First-principles data

When a C40 VSi2(10-11) slab is calculated with r2SCAN, the work function φ is 4.72 eV. In the lab, VSi2 (P6422) shows a work function of 4.63 eV (photoemission in ultrahigh vacuum).
When W23Re3GeAs (P4mm) is calculated with r2SCAN, the magnetic moment is 0.00 μ_B/atom.
We ran r2SCAN on a tetragonal ordered Ba0.5Sr0.5F2(201) slab (P4/mmm, #123) and found that its surface energy per unit area is 0.47 J/m2.
We ran r2SCAN on MnGa15As15Se (Cm) and found that its modulus of rigidity is 43 GPa and its Young's modulus E is 106 GPa.
When tetragonal TaMo2O6 (P42/mnm, #136) is calculated with r2SCAN, the volume per atom is 11.5 Å³/atom.
When rhombohedral La4Ni3O12 (R-3, #148) is calculated with r2SCAN, the computed band gap is 0.89 eV.
We ran r2SCAN+U on orthorhombic Ni4PtO6 (Fddd, #70) and found that its calculated density is 7.80 g cm⁻³ and its energy above the lowest-energy combination of other phases is 63 meV/atom.
We ran r2SCAN on an orthorhombic Sr3Be2ZnSi3(101) slab (Cmcm, #63) and found that its surface energy per unit area is 1.05 J/m2.
When monoclinic SrLa2Co2O6 (C2/m, #12) is calculated with r2SCAN+U, the volume per atom is 13.9 Å³/atom.
When monoclinic Li6ScZr2N5 (Cm, #8) is calculated with r2SCANh, the computed band gap is 1.53 eV.
When trigonal Zr7N9 (P-31m, #162) is calculated with r2SCAN, the formation enthalpy is -1.73 eV atom⁻¹.
We ran r2SCAN on hexagonal HoNi4In (P63mc, #186) and found that its bulk elastic modulus is 150 GPa.
We ran HSE06 with spin-orbit coupling where it matters, averaged at 300 K, over all directions on monoclinic Cd2BeTe3 (P21/c, #14) and found that its average hole effective mass (HSE06) is 0.65 m_0.
We ran DD-RSH-CAM with spin-orbit coupling on tetragonal SiPoO4 (I41/amd, #141) and found that its computed energy by which the lowest direct gap exceeds the band gap with the DD-RSH-CAM functional is 0.05 eV.
We ran r2SCAN on monoclinic VRh4Cu3 (C2/m, #12) and found that its modulus of rigidity is 80 GPa and its Young's modulus E is 213 GPa.
When trigonal AgScZr2Te6 (P-31m, #162) is calculated with r2SCAN, the volume per atom is 30.3 Å³/atom.